Computed values

compound & symmetry & system & method & remark & result & measured \\
\hline
cubic YbGa & Pm$\bar{3}$m & - & PET-OMat-S (machine-learned potential) & - & formation energy -0.58 eV/atom & - \\
Sc2Ni3Zn & P63/mmc & Mg substituting for Sc, 1 in 12 & HSE12s & - & average DOS within approximately ±0.4 eV of the Fermi level 0.442 states/eV per atom & - \\
orthorhombic CsNa$_{2}$H$_{3}$ & Immm & neutral missing Cs atom (v$_\text{Cs}$), relative to the pure elements, supercell of 30 atoms & PET-OMat-S (machine-learned potential) & - & E$_{form}$ 1.99 eV & - \\
A15 V$_{3}$Pt & - & Co substitutional on Pt (Co$_\text{Pt}$), sublattice concentration 1/8 & DFT (LDA) & doubtful: it includes the strain energy of another functional's geometry & substitution energy E$_{sub}$ 0.90 eV & - \\
HgO & P3221 & Se substituting for Hg, 1 in 12 & rVV10 & - & theoretical largest gap near E$_{F}$ 0.660 eV; theoretical E$_{gap}$ (HOMO-LUMO) 0.110 eV & undoped HgO (Pnma): band gap = 2.19 eV (powder, photoconductivity) \\
L12 Ag$_{3}$In & - & Hg substitutional on In (Hg$_\text{In}$), sublattice concentration 1/8 & DFT (r2SCAN) & - & substitution energy E$_{sub}$ 0.15 eV & - \\
monoclinic Ag$_{2}$GeTe$_{3}$ & Cm & neutral Ag antisite on the Ge site (Ag$_\text{Ge}$), 30-site supercell & hybrid DFT (HSE06) & - & average DOS within approximately ±0.4 eV of the Fermi level 0.296 states/eV per atom & - \\
trigonal CoNiCu$_{2}$ & P3m1 & neutral missing Cu atom (v$_\text{Cu}$) (next to 3 Co and 9 Cu), 36-site supercell & MS-B86bl & - & average DOS within approximately ±0.4 eV of the Fermi level 0.696 states/eV per atom; spin polarization ratio near the Fermi energy -52.61 %; cell spin magnetic moment 21.92 μB; maximum local spin moment 1.892 μB & - \\
Y4ZnSe3 & Pm-3m & Ni substituting for Zn, 1 in 4 & DFT-PBEsol & doubtful: the moment doesn't fit the electron count, so bands are partly filled on this k-mesh & cell spin magnetic moment 1.602 μB; maximum local spin moment 0.082 μB & - \\
triclinic Ge$_{4}$TeS$_{3}$Se$_{4}$ & P1 & - & rev-vdW-DF2 & - & mean interatomic distance between tellurium and its 2 nearest neighbouring atoms 2.575 Å & - \\
orthorhombic Ti$_{5}$Ta$_{5}$Si$_{6}$ & Amm2 & neutral Ti antisite on the Ta site (Ti$_\text{Ta}$) (next to 5 Si, 6 Ta and 4 Ti), 32-site supercell & DFT (r2SCAN) & - & mean radial displacement of the defect's first coordination shell (positive outward) 0.002 Å; maximum host-atom displacement 0.042 Å & - \\
HfTiS2Se2 & Pm & sheet, 1 layer & r2SCAN+D3(BJ) & - & cleavage energy 0.34 J/m² & - \\
triclinic Nb$_{4}$W$_{3}$ & P1 & neutral missing Nb atom (v$_\text{Nb}$) (site 2 of 4), 35-site supercell & HSE12 & - & average DOS within approximately ±0.4 eV of the Fermi level 0.640 states/eV per atom & - \\
K2NiF4-type Sr$_{2}$TiO$_{4}$ & - & - & WC & - & theoretical largest gap near E$_{F}$ 1.947 eV; theoretical E$_{gap}$ (HOMO-LUMO) 1.947 eV & band gap = 3.52 eV (powder, 295 K, diffuse reflectance) \\
cubic RhPtSi & F$\bar{4}$3m & neutral Pt antisite on the Rh site (Pt$_\text{Rh}$), relative to the pure elements, supercell of 48 atoms & MS-PBEl & doubtful: it includes the strain energy of another functional's geometry & E$_{form}$ -0.05 eV & - \\
monoclinic BaCa$_{3}$Al$_{8}$ & Cm & neutral missing Al atom (v$_\text{Al}$) (site 1 of 6), 36-site supercell & optPBE-vdW & - & average DOS within approximately ±0.4 eV of the Fermi level 0.511 states/eV per atom & - \\